WMoS2Te2 (P3m1), neutral S vacancy (next to 3 W), 24-atom cell by r2SCAN+rVV10 -> computed widest band gap in the vicinity of the Fermi level 0.423 eV, computed HOMO-LUMO gap 0.423 eV
NbAs (niobium arsenide) (I4_1md, #109), Mo_Nb, 1 in 18 by PBE (remark: doubtful: it includes the strain energy of another functional's geometry) -> substitutional energy 1.0 eV
BaNaP (P-62m, #189) by PBE -> mean atomic volume 29 Å^3/atom; vs measured: volume = 28.37 Å³/atom (diffraction)
KLaTi2O6 (P4/mmm), Sb substituting for Ti, 25% Sb by HSE06 (remark: doubtful) -> total spin magnetic moment of the cell 0.500 μB, maximum local spin moment 0.323 μB
HfN4Ti2Zr(100) surface (I4/mmm, #139), 8.8 Å film by PBEsol -> work function Φ 2.4 eV
ordered Ba0.5Sr0.5Sb3 (P4/mmm, #123) by PBE -> heat of formation -0.5 eV atom⁻¹
AlCuI4 (C2/m, #12) by PET-OMAD-S+D3(BJ) (machine-learned potential) -> bulk modulus K 36 GPa
chalcopyrite lithium gallium telluride(110) surface, 9.1 Å film by GLLB-SC -> computed E_gap 3.1 eV; vs measured: bulk LiGaTe2 (chalcopyrite, I-42d): band gap = 2.41 eV (single crystal, 298 K)
GeS2 (germanium(IV) sulfide) (I-42d, #122), neutral V_S, 24-atom cell, Ge-rich by RPBE (remark: doubtful: it includes the strain energy of another functional's geometry) -> E_form 0.7 eV
Ga2RhRu(110) surface (Fm-3m, #225), 6.3 Å film by PBE -> work function Φ 4.5 eV
cesium hexaiodostannate(IV) double perovskite(111) surface, 20.0 Å film by revPBE -> ionization energy 5.6 eV; vs measured: Cs2SnI6 (Fm-3m): ionisation energy = 5.94 eV (powder, 300 K, UPS)
CNNbTa(010) surface (Cm, #8), 9.0 Å film by LDA (remark: doubtful: it includes the strain energy of another functional's geometry) -> surface energy 3.1 J/m2
Cu2GeSe3 (Cc), (010) surface, 11.8 Å film by PET-MAD-S 1.6 (machine-learned potential) -> surface energy 0.4 J/m2
AlAs4GaIn3P (Cm, #8) by vdW-DF (remark: doubtful: it includes the strain energy of another functional's geometry) -> enthalpy of mixing ΔH_mix from the Imm2 end members Ga4AlPAs4 and In4AlPAs4 5.146 meV atom⁻¹
CsKF2 (P4/mmm) by PET-MAD-S 1.6+D3(BJ) (machine-learned potential) -> shear modulus (VRH average) 7.73 GPa, E_Hill 21.11 GPa, elastic stiffness constant C11 39.36 GPa, elastic stiffness constant C12 31.18 GPa, elastic stiffness constant C13 8.67 GPa, elastic stiffness constant C33 61.53 GPa
As2GaIn2N(100) surface (I-4m2, #119), 6.0 Å film by PBE -> avg. NN distance rNN 2.348 angstrom, distance between the top and bottom atomic planes of the slab 4.856 angstrom, shortest nearest-neighbor distance 2.181 angstrom
ordered Zr0.5Ti0.5Se2 (P2/m, #10), under -1.5% of biaxial strain in the (100) plane by PBE+D3(BJ) -> density of states N(E) averaged over approximately EF ± 0.4 eV 0.268 states/eV per atom
AlBrN2Sn(100) surface (I-4m2, #119), 3.7 Å film by PBEsol -> surface energy 0.4 J/m2
chalcopyrite copper indium sulfide(110) surface, 9.9 Å film by LDA -> ionization energy 5.4 eV; vs measured: CuInS2 (I-42d): ionisation energy = 5.05 eV
zinc-blende aluminum arsenide by PBE -> bulk modulus K 67 GPa; vs measured: bulk modulus = 77 GPa (zincblende)
ZrTiN2Cl2 (Pmm2), sheet, 3 layers by PBE+D3(BJ) (remark: doubtful) -> ionization energy 5.3 eV
GaSb (gallium antimonide) (Cmc2_1, #36), Sn_Sb, under -1% of biaxial strain in the (10-10) plane, 25% Sn by PBEsol -> cell length a 4.264 angstrom, length of lattice vector b 7.482 angstrom, lattice parameter c 7.026 angstrom, avg. dopant–NN distance (4 neighbors) 2.633 angstrom, relative change in volume per atom -0.391 %
L10-ordered GaMn(110) surface, 5.6 Å film by PW91 (remark: doubtful: it includes the strain energy of another functional's geometry) -> surface energy 1.3 J/m2
Pb2SSe (P4/mmm), (110) surface, 6.0 Å film by r2SCAN -> electron affinity 2.7 eV
rutile TiO2 (P42/mnm) by SevenNet-l3i5 (machine-learned potential) -> mean atomic volume 11 Å^3/atom; vs measured: volume = 10.41 Å³/atom (diffraction)
LiAlO2 (lithium metaaluminate) (P4_12_12, #92) by PBEsol -> heat of formation -2.8 eV atom⁻¹; vs measured: formation enthalpy = -1188.7 kJ/mol (γ, 298.15 K, solution calorimetry)
CsI3 (cesium triiodide) (Pnma, #62), (010) face, 10.2 Å film by PBEsol -> surface energy 0.1 J/m2
CuNi(110) surface (C2/m, #12), 7.2 Å film by PBE -> total magnetic moment per atom 0.2 Bohr magnetons per atom
MnCoPd2 (Pmmm), (110) surface, 8.9 Å film by revPBE -> total magnetic moment per atom 1.6 Bohr magnetons per atom
Ag2Ni3Sn2 (C2/m), (001) surface, 15.2 Å film by PBE -> work function Φ 4.2 eV
In3Sn (Cmmm, #65), Zn_In (next to 10 In and 2 Sn), 1 in 24 by PBE (remark: doubtful) -> density of states N(E) averaged over approximately EF ± 0.4 eV 0.445 states/eV per atom
diamond cubic Si (Fd-3m), (001) surface, 13.7 Å film, hydrogen-capped by vdW-DF-cx -> electron affinity 4.0 eV